Computed values

According to PBE, defect chalcopyrite CdAl2S4 [I-4] has an average volume per atom of 23 Å³/atom. When it is measured, the volume is 22.82 Å³/atom (diffraction). At the PBEsol+D3 level, an atomically thin sheet of InS (2L, parallel orientation, S eclipsing S) shows an E_vac − E_VBM of 6.3 eV.